First-principles data

Ti3NiAg2Al15 [Cm] by HSEsol => atomic volume 16 Å³ per atom
V2N [P42/mnm, #136] by PET-OMAD-S (machine-learned potential) => atomic volume 10 Å³ per atom
FeIrMnGa [F-43m, #216] by r²SCAN => atomic volume 14 Å³ per atom
SrNi2Zn3 [P6/mmm, #191] by r2SCAN-L => atomic volume 17 Å³ per atom
Ba2Sr2N2FBr [P2/m, #10] by HSE => atomic volume 24 Å³ per atom
Nb2WSi6 [C222, #21] by HSEsol => atomic volume 14 Å³ per atom
Ge-III by GGA-PBEsol => atomic volume 21 Å³ per atom [lab value: volume = 20.45 Å³/atom (diffraction)]
AgRh3Ni3Pt2 [Cm, #8] by GGA-PBEsol => atomic volume 13 Å³ per atom
Ti2VSn [P4/mmm, #123] by PET-OMat-S (machine-learned potential) => atomic volume 17 Å³ per atom
KNaMoO2F4 [P4/nmm, #129] by r²SCAN => atomic volume 16 Å³ per atom
CaRuO3 [P6322, #182] by N12 => atomic volume 13 Å³ per atom [lab value: CaRuO3 (Pnma): volume = 11.29 Å³/atom (diffraction)]
SmMoO4 [I41/amd, #141] by MACE-MPA-0 (machine-learned potential) => atomic volume 16 Å³ per atom